{"formula": "tetragonal GeBiAsTe4", "sg": "I-4m2", "xc": "PET-OMAD-S (machine-learned potential)", "atomic volume [Å3/atom]": 29.5}
{"formula": "tetragonal ScCr2Si3", "sg": "I4/mmm", "xc": "DFT (PBE)", "atomic volume [Å3/atom]": 15.1}
{"formula": "Cu2ZnSnS4", "sg": "I-4", "experiment": "volume = 20.02 Å³/atom (293 K, diffraction)", "xc": "revPBE", "atomic volume [Å3/atom]": 21.4}
{"formula": "cubic CuIn2O4", "sg": "Fd-3m", "experiment": "CuIn2O4 (I4/mmm): volume = 13.51 Å³/atom (diffraction)", "xc": "DFT (r2SCAN)", "atomic volume [Å3/atom]": 12.7}
{"formula": "rhombohedral Li5Sb", "sg": "R32", "xc": "PET-MAD-S 1.6 (machine-learned potential)", "atomic volume [Å3/atom]": 18.2}
{"formula": "TaMoS4", "sg": "Pm", "case": "+1.2% biaxial strain in the (001) plane", "xc": "PBE+D3(BJ)", "atomic volume [Å3/atom]": 18.1}
{"formula": "tetragonal Pt3Cu2Hg3", "sg": "P4mm", "case": "under biaxial strain of -1% in the (001) plane", "xc": "DFT (PBEsol)", "atomic volume [Å3/atom]": 16.1}
{"formula": "wurtzite zinc telluride", "experiment": "volume = 27.59 Å³/atom (diffraction)", "xc": "bond-order (force field)", "atomic volume [Å3/atom]": 27.4}
{"formula": "monoclinic PtCuAl2", "sg": "P2/m", "xc": "MACE-MPA-0 (machine-learned potential)", "atomic volume [Å3/atom]": 14.3}
{"formula": "trigonal In3Ga2AlN6", "sg": "P3m1", "case": "[0001] axis strained uniaxially by +0.5%", "xc": "PET-MAD-S 1.6+D3(BJ) (machine-learned potential)", "atomic volume [Å3/atom]": 13.2}
{"formula": "TiGeN2O", "sg": "Cc", "xc": "CHGNet 0.3.0+D3(BJ) (machine-learned potential)", "atomic volume [Å3/atom]": 15.0}
{"formula": "trigonal Mg5ZnO6", "sg": "P31m", "xc": "DFT (PBE)", "atomic volume [Å3/atom]": 12.2}
{"formula": "orthorhombic WMoN2", "sg": "Imm2", "case": "[100] axis strained uniaxially by -1%", "xc": "DFT (r2SCAN)", "atomic volume [Å3/atom]": 10.1}
{"formula": "demicheleite-(Cl) (bismuth thiochloride)", "case": "at p = 1.5 GPa", "experiment": "BiSCl (Pnma) at ambient pressure: volume = 25.33 Å³/atom (diffraction)", "xc": "PBE+D3", "atomic volume [Å3/atom]": 25.1}
{"formula": "tetragonal Zr2Al", "sg": "I4/mcm", "case": "under biaxial strain of +1.6% in the (001) plane", "xc": "DFT (PBEsol)", "atomic volume [Å3/atom]": 20.6}
{"formula": "hexagonal tantalum(IV) carbide", "sg": "P-62m", "experiment": "TaC (Fm-3m): volume = 11.04 Å³/atom (diffraction)", "xc": "MACE-MPA-0 (machine-learned potential)", "atomic volume [Å3/atom]": 12.2}